Mg2ZrO4 (C2/m) by PBEsol => conduction-band effective mass 0.74 m0
MnZrO3 (R-3) by BLYP (remark: doubtful: it includes the strain energy of another functional's geometry) => heat of formation -2.76 eV/atom
4H-ZnS (P63mc), at 2.5 GPa by GW (G0W0@HSE06) => calculated smallest valence-to-conduction band gap at the same k-point 4.055 eV [measured: ZnS (4H, P63mc) at ambient pressure: band gap 3.85 eV]
CaGaAsO (P63mc), at the lattice parameters of CaAlAsO by MS-PBEl => calculated smallest valence-to-conduction band gap at the same k-point 1.781 eV
Cs2PdSe2 (Immm) by PBEsol => heat of formation -0.91 eV/atom
Mg3HfTi2Zr3Pd3 (Cmm2) by PBEsol (remark: doubtful: it relaxed to a cell whose proportions differ from the given one's by over 8%) => mean atomic volume 18.6 Å3/atom
chromium ditelluride (CrTe2) (Cmcm) by r2SCAN+rVV10 => net magnetic moment μ 0.00 μB/atom [measured: CrTe2 (P-3m1): saturation moment per atom 0.7 μB (magnetisation)]
Mo2SnS6 (P-3m1) by rVV10 => mean atomic volume 20.1 Å3/atom
In4GeBi2S (I-42m), at the lattice parameters of In4GeSb2S by PET-MAD-S 1.6 (machine-learned potential) => lowest zone-center optical phonon frequency (negative if imaginary) 32.68 1/cm
MoAs (Cmcm) by r2SCAN => mean atomic volume 16.6 Å3/atom
FrCdICl2 (P4/mmm) by HSE06 => mean atomic volume 34.5 Å3/atom
MnRu2Sb (Fm-3m) by SevenNet-l3i5 (machine-learned potential) => heat of formation -0.16 eV/atom
titanium monofluoride (TiF) (R-3m), +2% equibiaxial strain in (0001) by r2SCAN+D3(BJ) => lowest zone-center optical phonon frequency (negative if imaginary) 155.0 1/cm
NaYAs2O7 (C2), under uniaxial strain of +2% in the [100] direction by r2SCAN => calculated smallest valence-to-conduction band gap at the same k-point 4.634 eV
DyHBr2 (P63/mmc) by HSE06+D3(BJ) => calculated energy gap 0.00 eV
alpha-bismuth oxide, +1.6% equibiaxial strain in (001) by PBEsol => calculated energy gap 2.17 eV [measured: unstrained Bi2O3 (α, monoclinic, P21/c): band gap 2.8 eV]
CdZn3Se3Te (R3m) by vdW-DF3-opt2 => mean atomic volume 25.7 Å3/atom
MgGaAlSeSTe2 (P1) by r2SCAN => m_h* (harmonic average over directions) 0.911 m0, highest zone-center phonon frequency of the computed cell 403.8 1/cm, mixing energy relative to MgGaAlSe2Te2 and MgGaAlS2Te2 in the P1 structure 0.789 meV per atom
Zr2Pt2GePb (R3m) by r2SCAN => calculated energy gap 1.02 eV
KLiPdO2 (C2/m) by PBEsol => mean atomic volume 15.7 Å3/atom
CuSi (Immm), at p = 7.5 GPa by r2SCAN (remark: doubtful) => mean Fermi velocity ⟨v_F⟩ 8.458 10⁵ m/s
sulfur (S) (Cmcm) by HSE06+D3 (remark: without LO-TO splitting) => top zone-centre optical mode 771 1/cm [measured: S (Fddd): highest zone-centre phonon 476.8 cm⁻¹ (vibrational spectroscopy below 20 K)]
NbTa4 (I4/mmm) by PBEsol => electrical resistivity at 300 K 15.4 μΩ·cm
H4SnNI3 (R3), at the lattice parameters of H4SnNBr3 by MACE-MPA-0 (machine-learned potential) => lowest zone-center optical phonon frequency (negative if imaginary) 16.08 1/cm
fluorite-type CoSi2 (Fm-3m) by PBEsol => electrical resistivity at 300 K 9.1 μΩ·cm [measured: resistivity 15 μΩ cm (single crystal, 298 K, high residual resistivity from defects)]
BaZn2GeSn (I4mm) by r2SCAN+SOC => heat of formation -0.43 eV/atom
PbLa2TiO6 (R-3) by evGW0@r2SCAN => calculated energy gap 3.27 eV
CuAg3In2 (P2/m) by PBEsol (remark: doubtful: it relaxed to a cell whose proportions differ from the given one's by over 8%) => heat of formation 0.00 eV/atom
Mg2AgInSe4 (I-42m), at p = 2 GPa by PBEsol => mean atomic volume 25.7 Å3/atom
VGe2W3 (P4/mmm) by vdW-DF3-opt2 => heat of formation 0.21 eV/atom
hexagonal iron germanide (P6/mmm), under uniaxial strain of -1.2% in the [1-100] direction by r2SCAN => average transverse strain 0.268 %
Y4NiCu3 (P4/mmm) by LDA => mean atomic volume 18.6 Å3/atom